crystal  space group  case  experimental value  theory  remark  result
Tl2SnZn2Te4  C2/m  on the lattice of Cs2SnZn2Te4  -  HSE  -  calculated Eg (direct) 1.358 eV
ordered Pd₄Te₀.₅S₀.₅  P-4, tetragonal  -1.6% biaxial strain in the (001) plane  -  HSE  -  mean density of states in a window of roughly ±0.2 eV centred on EF 0.338 states/eV per atom; E_strain 3.794 meV/atom; mean in-plane stress (negative in compression) -2.355 GPa
InPS₃  Cmc2₁, orthorhombic  -  -  TASK  -  calculated Eg (direct) 1.398 eV
AgNi₄  C2/m, monoclinic  -  -  r2SCAN+rVV10  -  volume 11.8 Å³/atom
SnInCu  P6₃mc, hexagonal  -  -  GGA-PBEsol  -  room-temperature resistivity 12.1 μΩ cm
Th₃Te₃H₃IBr₂  Cm, monoclinic  on the lattice of Th3Se3H3IBr2  -  SevenNet-0+D3(BJ) (machine-learned potential)  -  lowest optical-branch frequency at the BZ center (negative for an imaginary mode) 37.34 cm⁻¹
TiSiO₄  I-4m2, tetragonal  -  -  PBEsol+U  -  elastic tensor component C33 301.3 GPa; elastic tensor component C44 84.54 GPa; Poisson's ratio (Voigt–Reuss–Hill average) 0.310; vL (polycrystal) 9.383 km/s; transverse sound velocity vt of the polycrystalline aggregate 4.923 km/s; ΘD (elastic) 754.4 K
In₃Zn₂  P-3m1, trigonal  -  -  HSE  -  ΔEf 0.09 eV per atom
ordered In₀.₅Ga₀.₅As₀.₂₅P₀.₇₅  Pm, monoclinic  -  -  r²SCAN  -  frequency of the highest optical mode at Γ in the computed cell 363.2 cm⁻¹
Ca2YCu3  P4/mmm  -  -  PET-MAD-S 1.6 (machine-learned potential)  without LO-TO splitting  ω_max(Γ) 186 cm⁻¹
Ga₂CoFe  C2/m, monoclinic  -  -  r²SCAN  doubtful  lattice parameter a 5.766 Å; lattice parameter c 2.917 Å; density 8.701 g/cc; mean distance to the closest neighbouring atom 2.507 Å; average distance between Fe and its 8 nearest neighbours 2.507 Å
Zn₂MgS₂Se  I-4m2, tetragonal  -  -  PET-MAD-S 1.6 (machine-learned potential)  -  ΔEf -1.18 eV per atom
RbIF6  R-3  -  -  GGA-PBEsol  -  electron effective mass 2.75 m_0
ZrGeSb  P4/nmm, tetragonal  -  -  HISS  without LO-TO splitting  ω_max(Γ) 225 cm⁻¹
La2AuAg3  Pmm2  -  -  PET-OMat-S (machine-learned potential)  -  ΔEf -0.46 eV per atom
w-BN  P63mc  -4.5% uniaxial strain along [11-20]  unstrained BN (h-BN, P63/mmc): band gap 5.9 eV (approximate)  HSE  -  calculated band gap 6.22 eV
AlAg₅  P4/mmm, tetragonal  at 3 GPa  -  GGA-PBEsol  -  volume 16.0 Å³/atom
InSc₃O₆  R-3, rhombohedral  -  -  MACE-MPA-0 (machine-learned potential)  without LO-TO splitting  ω_max(Γ) 613 cm⁻¹
InScCs₂Te₄  C2, monoclinic  -  -  PET-OMat-S (machine-learned potential)  -  volume 46.4 Å³/atom
Hf₃Te₂  I4/mmm, tetragonal  -  -  LDA  -  mean density of states in a window of roughly ±0.2 eV centred on EF 0.531 states/eV per atom
KHSe  I4mm, tetragonal  -  -  HSE06+BSE  -  binding energy Eb of the lowest-energy direct exciton 0.948 eV; EX (lowest bright state) 2.471 eV
BiYCsH  P3m1, trigonal  on the lattice of CsInBiH  -  SG4  without LO-TO splitting  ω_max(Γ) 1280 cm⁻¹
tetragonal PtS  -  -  optical gap 0.8 eV (298 K)  HSE  -  calculated band gap 1.64 eV
B3N2As  I-4m2  -  -  PET-OMAD-S (machine-learned potential)  -  volume 8.1 Å³/atom
Rh  P63/mmc  +2% biaxial strain in the (0001) plane  unstrained Rh (Fm-3m): volume 13.75 Å³/atom (diffraction)  r²SCAN  -  volume 14.1 Å³/atom
V₂Hf₃CN₄  P3m1, trigonal  -  -  PET-OMat-S (machine-learned potential)  -  ΔEf -1.04 eV per atom
ordered Ta₁.₅Nb₀.₅VC₃  P4mm, tetragonal  -  -  GGA-PBEsol  -  calculated band gap 0.00 eV
ordered TaSi₀.₅Ge₁.₅  Cm, monoclinic  on the lattice of Mo2SiGe3  unstrained TaSi0.5Ge1.5 (alloy, P6222): resistivity 46 μΩ cm (298 K)  r²SCAN  -  room-temperature resistivity 8.5 μΩ cm
CuZnCa₄O₆  C2/m, monoclinic  -  -  r²SCAN  -  lowest optical-branch frequency at the BZ center (negative for an imaginary mode) 65.10 cm⁻¹
Ni₃Ti₅  P4/mmm, tetragonal  -  -  GGA-PBEsol  -  ΔEf -0.32 eV per atom
Nb₂MgO₅  Cmcm, orthorhombic  on the lattice of MgTi2O5  -  r²SCAN  -  lowest optical-branch frequency at the BZ center (negative for an imaginary mode) -341.6 cm⁻¹
montroydite (HgO)  Pnma  +2.25% shear strain between [100] and [001]  -  vdW-DF-cx  doubtful: it relaxed to a cell whose proportions differ from the given one's by over 8%  lowest optical-branch frequency at the BZ center (negative for an imaginary mode) 45.43 cm⁻¹